DFT results

* GdBiO$_{3}$ in Cm: r2SCAN occupation n_6p per Bi atom 1.5, band center ε_6p − E$_{VBM}$ of occupied Bi states -2.72 eV, occupation n_2p per O atom 4.9, band center ε_2p − E$_{VBM}$ of occupied O states -1.66 eV
* HfBe in Cmcm: r2SCAN log-log slope of magnetic moment versus volume -6.86, K 120 GPa
* Si in I-43m: r2SCAN mean atomic volume 22.1 Å³/atom [measured: Si (Fd-3m): volume = 20.02 Å³/atom (298 K, diffraction)]
* CaLa$_{2}$H$_{8}$ in Immm: r2SCAN shifted to the HSE06 gap calculated onset–gap separation (E$_{onset}$ − E$_{gap}$) 0.82 eV, direct optical absorption onset E$_{onset}$ at 10 μm⁻¹ 3.07 eV, direct absorption coefficient at 589 nm 0.00 per μm, ideal solar cell efficiency η (thickness L = 0.5 μm, direct absorption) 4.2 %
* Cr$_{4}$Rh$_{2}$Ir$_{3}$ in C2/m: r2SCAN electric field gradient (EFG) V$_{zz}$ at rhodium nuclei 3.08 ×10²¹ V/m², asymmetry parameter η of the Rh EFG tensor 0.38
* K$_{4}$AgZn$_{3}$F$_{12}$ in Im$\bar{3}$m: r2SCAN largest sphere-integrated spin magnetic moment 0.54 μ_B
* LaPuNI$_{2}$Br in C2/m: r2SCAN+rVV10 occupation n_5f per Pu atom 5.2, band center ε_5f − E$_{VBM}$ of occupied Pu states -0.91 eV, occupation n_2p per N atom 3.9, band center ε_2p − E$_{VBM}$ of occupied N states -2.72 eV, occupation n_5p per I atom 5.2, band center ε_5p − E$_{VBM}$ of occupied I states -2.93 eV
* Sc$_{4}$Pd$_{2}$AuZn in R$\bar{3}$m: r2SCAN ε′(633 nm) -3.8, ε″(633 nm) 6.6
* Ca2MgAl2Si3O12 in P-1: r2SCAN first-order pressure coefficient of the electronic gap 54.4 meV/GPa, calculated band-gap deformation potential dE_g/d ln V -7.00 eV, calculated V(∂E$_{g}$^dir/∂V) -7.23 eV, K 129 GPa
* CoFeO(BO$_{3}$) warwickite: r2SCAN+U Curie-Weiss temperature θ$_{CW}$ -175 K
* Ba$_{3}$Au$_{4}$Zn$_{2}$ in C2/m: r2SCAN D(E$_{F}$) 0.68 per eV per atom
* Sc$_{5}$PdIn$_{4}$ in P4/mmm: r2SCAN Sc 3d partial density of states at the Fermi level per eV per Sc atom 0.83, Pd 4d partial density of states at the Fermi level per eV per Pd atom 0.18, In 5s partial density of states at the Fermi level per eV per In atom 0.025, In 5p partial density of states at the Fermi level per eV per In atom 0.23